Computed values

1. LaYSc2O6 [P-3m1], +0.75% biaxial strain in the (0001) plane: LDA mean atomic volume 13.7 A^3/atom
2. InGa2P3 [P3m1, trigonal]: PBE+D3 mean atomic volume 22.4 A^3/atom
3. L10 CoPt [P4/mmm, tetragonal]: EAM (force field) mean atomic volume 12.9 A^3/atom [observed: volume 13.34 Å³/atom (diffraction)]
4. AlB3P4 [P-6m2, hexagonal]: LDA mean atomic volume 18.0 A^3/atom
5. ordered Mg0.6Zn0.4O [R-3m, rhombohedral]: r²SCAN+rVV10 mean atomic volume 9.4 A^3/atom
6. Hf5CN4 [R-3m, rhombohedral]: PET-OMAD-S (machine-learned potential) mean atomic volume 11.5 A^3/atom
7. ordered Hf0.5Ti0.5O2 [Pmn21, orthorhombic], under biaxial strain of +0.75% in the (001) plane: PET-OMAD-S (machine-learned potential) mean atomic volume 18.5 A^3/atom
8. wurtzite CuI [P63mc]: LDA mean atomic volume 25.3 A^3/atom [observed: volume 28.51 Å³/atom (diffraction)]
9. CsSnClI2 [Pmmm, orthorhombic]: GGA-PBEsol mean atomic volume 40.6 A^3/atom
10. cubic Ag2O: PET-OMAD-S (machine-learned potential) mean atomic volume 17.4 A^3/atom [observed: volume 17.50 Å³/atom (diffraction)]
11. Ge2BiGaTe5 [P3m1, trigonal]: rev-vdW-DF2 mean atomic volume 29.1 A^3/atom
12. RbKCo2F6 [P4/mmm, tetragonal]: PBE+U mean atomic volume 14.3 A^3/atom
13. CsZn4As3 [P4/mmm, tetragonal]: PET-OMAD-S (machine-learned potential) mean atomic volume 22.5 A^3/atom [observed: volume 23.08 Å³/atom (200 K, diffraction)]
14. Ge2SiN4 [I-42d, tetragonal]: GGA-PBE mean atomic volume 11.1 A^3/atom
15. Li3LaBi2 [P-3m1], +2% biaxial strain in the (0001) plane: RPBE mean atomic volume 26.3 A^3/atom [observed: unstrained Li3LaBi2 (P-3m1): volume 24.06 Å³/atom (200 K, diffraction)]
16. K2PbO2 [Immm, orthorhombic]: GGA-PBEsol mean atomic volume 22.4 A^3/atom
17. In2AuSb3 [Cm], Cm order: GGA-PBEsol mean atomic volume 32.5 A^3/atom
18. BeTe [F-43m, cubic]: r²SCAN mean atomic volume 22.7 A^3/atom
19. ordered Hg0.5Zn0.5F2 [I41/amd, tetragonal]: GGA-PBE mean atomic volume 12.9 A^3/atom
20. NaSnP [P63mc, hexagonal]: GGA-PBEsol mean atomic volume 25.1 A^3/atom
21. GaP [R-3m, rhombohedral], P = 12 GPa: LDA mean atomic volume 17.6 A^3/atom [observed: GaP (F-43m) at ambient pressure: volume 20.24 Å³/atom (diffraction)]
22. B1 RbBr: PET-OMAD-S (machine-learned potential) mean atomic volume 40.1 A^3/atom [observed: volume 40.65 Å³/atom (diffraction)]
23. Ga4Al2P3Sb3 [P-4m2, tetragonal]: SevenNet-0 (machine-learned potential) mean atomic volume 24.8 A^3/atom
24. Mo6PbS8 [R-3, rhombohedral], under biaxial strain of +1.5% in the (0001) plane: GFN1-xTB (tight binding) mean atomic volume 20.3 A^3/atom [observed: unstrained Mo6PbS8 (R-3): volume 18.63 Å³/atom (diffraction)]
25. ilmenite NaNbO3, -2% strain applied along the [11-20] axis: GGA-PBE mean atomic volume 13.2 A^3/atom [observed: unstrained NaNbO3 (R-3): volume 12.83 Å³/atom (diffraction)]
26. Mn3AgZn4 [Cmmm, orthorhombic]: GGA-PBEsol mean atomic volume 13.4 A^3/atom
27. Li2MnF6 [P-3m1, trigonal]: CHGNet 0.3.0 (machine-learned potential) mean atomic volume 10.8 A^3/atom [observed: volume 10.44 Å³/atom (diffraction)]
28. BaAg5 [P6/mmm], -1.6% biaxial strain in the (0001) plane: PET-OMat-S (machine-learned potential) mean atomic volume 23.1 A^3/atom [observed: unstrained BaAg5 (P6/mmm): volume 22.42 Å³/atom (diffraction)]
29. ZnGa6SiN8 [Pm, monoclinic], P = 6 GPa: GFN1-xTB (tight binding) mean atomic volume 12.0 A^3/atom
30. Ge2BiGaS5 [P3m1, trigonal]: rev-vdW-DF2 mean atomic volume 21.2 A^3/atom
31. Ti3Ni3GeSi2 [P-6]: MACE-MPA-0 (machine-learned potential) mean atomic volume 13.4 A^3/atom
32. Pt2CuIn [P4/mmm]: GGA-PBE mean atomic volume 15.9 A^3/atom